{"compound": "orthorhombic Co1 Rb3 Se3", "space_group": "Cmce, no. 64", "method": "r2SCAN+rVV10", "total magnetic moment per atom [μB per atom]": 0.0}
{"compound": "orthorhombic In1 Sb1 Se3", "space_group": "Pnma, no. 62", "method": "HSE06+D3", "theoretical min. direct gap [eV]": 1.69, "theoretical band gap including spin-orbit coupling [eV]": 1.42, "density [g cm⁻³]": 6.16, "energy relative to the most stable decomposition products [meV atom⁻¹]": -12, "observed": "band gap 0.92 eV (optical measurement); In1 Sb1 Se3 (α, orthorhombic): density 6.16 g/cm³"}
{"compound": "orthorhombic Cs1 Cu2 Pa1 Se4", "space_group": "Amm2, no. 38", "method": "DFT (r2SCAN)", "remark": "the magnetic order is undecided", "total magnetic moment per atom [μB per atom]": 0.0}
{"compound": "tetragonal Al1 Ga2 Hf1", "space_group": "I-4m2, no. 119", "method": "DFT (r2SCAN)", "G-modulus [GPa]": 86, "Young's modulus E [GPa]": 207}